optB86b-vdW predicts that PbGe in No. 216 has a density of states within about 0.2 eV of the Fermi level of 0.188 states/eV per atom and a mean Fermi velocity of 8.236 10⁵ m/s.

PBE0 gives HfSiO4 in No. 164 a calculated band gap of 6.0 eV. In the lab, HfSiO4 (amorphous) shows a band gap of 6.0 eV.

PBE gives LaOs4Sb12 in Im-3 (at 4 GPa) a volume of 24 Å³/atom.

revPBE predicts that CoSi in No. 225 has a formation energy of 0.2 eV/atom. Measurements on CoSi (P213) find a formation enthalpy of -100 kJ/mol, or -0.52 eV/atom (298 K).

LDA predicts that Tl2TeCl6 in Fm-3m (+1.5% biaxial strain in the (001) plane) has a density of 5.372 g/cm³, a mean distance to the nearest neighbour of 2.712 Å, a shortest distance from Te to its first shell of neighbours of 2.500 Å, a longest distance from Te to its first shell of neighbours of 2.513 Å and a strain normal to the (001) plane of -1.745 %.

PBE predicts that CaSn in No. 63 (+1% uniaxial strain along [001]) has a density of states within about 0.2 eV of the Fermi level of 0.507 states/eV per atom, an energy relative to the unstrained cell of 0.455 meV/atom and a uniaxial stress, positive in tension of 0.573 GPa.

PBEsol+D3(BJ) gives Al4PAs2Sb in No. 38 a volume of 23 Å³/atom.

PET-OMAD-S (machine-learned potential) gives Mg2Pd3O8 in No. 186 a shear modulus (Hill average) of 52.64 GPa, a Young's modulus (Hill average) of 139.3 GPa, an elastic constant C11 of 267.2 GPa, an elastic constant C12 of 132.7 GPa, an elastic constant C13 of 86.52 GPa and an elastic constant C33 of 133.8 GPa.

PBEsol gives CuSbTe2 in No. 166 a volume of 25 Å³/atom.

PBE gives Nb2MnCoSb2 in R3m (+1.5% uniaxial strain along [11-20]) a lattice constant a of 4.244 Å, a lattice constant c of 20.48 Å, a density of 8.393 g/cm³, a mean distance to the nearest neighbour of 2.544 Å, a shortest distance from Nb to its first shell of neighbours of 2.472 Å and a longest distance from Nb to its first shell of neighbours of 3.010 Å.

PBE+D3 gives cubic GaP a shear modulus (Hill average) of 51.46 GPa, a Young's modulus (Hill average) of 126.9 GPa, an elastic constant C11 of 126.9 GPa, an elastic constant C12 of 55.57 GPa and an elastic constant C44 of 65.81 GPa. When it is measured, the shear modulus is 55.3 GPa (isotropic average of measured elastic constants), the Young's modulus is 140 GPa, the C11 is 140.5 GPa (298 K), the C12 is 62.53 GPa (single crystal, 300 K) and the C44 is 71.6 GPa (zincblende).

r2SCAN gives Na3Hg in No. 225 a density of states within about 0.2 eV of the Fermi level of 0.420 states/eV per atom and a mean Fermi velocity of 8.115 10⁵ m/s.